Benchmark for wurtzite-stannite Cu2MnGeS4

### Highest zone-center phonon (calculated without LO-TO splitting)
| source | value | notes |
|---|---|---|
| DFT-r2SCAN | 383 cm⁻¹ | calculated |
| experiment | 408 cm⁻¹ | Raman |

### Band gap
| source | value | notes |
|---|---|---|
| DFT-HSE06 | 2.06 eV | calculated |
| RPBE | 0.43 eV | calculated |
| r2SCAN+rVV10 | 1.03 eV | calculated |
| DFT-r2SCAN | 1.14 eV | calculated |
| HSEsol | 1.77 eV | calculated |
| DFT-PBE | 0.27 eV | calculated |
| rSCAN | 0.75 eV | calculated |
| DFT (LDA) | 0.20 eV | calculated |
| TASK | 1.05 eV | calculated |
| experiment | 2.21 eV | orthorhombic wurtz-stannite, powder, diffuse reflectance UV-vis-NIR |
| experiment | 1.9 eV | - |

### Density
| source | value | notes |
|---|---|---|
| DFT-HSE06 | 4.07 g/cm³ | calculated |
| DFT-PBE | 4.099 g/cm³ | calculated |
| r2SCAN+rVV10 | 4.23 g/cm³ | calculated |
| DFT-r2SCAN | 4.18 g/cm³ | calculated |
| experiment | 4.11 g/cm³ | orthorhombic, X-ray density |
| experiment | 4.087 g/cm³ | orthorhombic, X-ray density |
| experiment | 4.0999 g/cm³ | orthorhombic, X-ray density |

### Néel temperature
| source | value | notes |
|---|---|---|
| DFT-r2SCAN | 9.6 K | calculated |
| experiment | 8.3 K | for Mn, of the Mn moments |